Computed values

| formula | symmetry | case | observed | theory | remark | volume [Å^3/atom] |
|---|---|---|---|---|---|---|
| KRhSe2 | R-3m, rhombohedral | uniaxial strain ∥ [0001]: +2% | - | r²SCAN | - | 23.1 |
| C20H18 | C2, monoclinic | - | volume = 9.16 Å³/atom (130 K, diffraction) | r2SCAN+rVV10 | - | 8.7 |
| CdSiP2 | I-42d | -1.5% biaxial strain in the (001) plane | - | MACE-MPA-0 (machine-learned potential) | - | 21.8 |
| NbRu2Li | Fm-3m, cubic | - | - | r2SCAN-L | - | 14.2 |
| MoPt5Cu4 | P4/mmm, tetragonal | - | - | EAM (force field) | - | 13.4 |
| CdZn5Se4Te2 | P31m, trigonal | - | - | HSE06 | - | 25.9 |
| Nb5MoCo4 | P4/mmm | - | - | r²SCAN | doubtful: a missing or small moment may come from starting with too little spin, or none | 14.6 |
| Nb5VCoCu | Pmm2, orthorhombic | - | - | PBEsol | - | 15.4 |
| Sn5CdSe6 | C2/m | - | - | PBEsol | - | 25.7 |
| YCuW2O8 | P-1 | - | YCuW2O8 (P1): volume = 12.59 Å³/atom (diffraction) | PBEsol | - | 12.8 |
| GdCoPbSi2 | Aem2, orthorhombic | at 10 gigapascals | - | HSE06 | - | 17.2 |
| CaCuO2 | Cmmm | +3% biaxial strain in the (010) plane | - | MACE-MPA-0 (machine-learned potential) | - | 12.7 |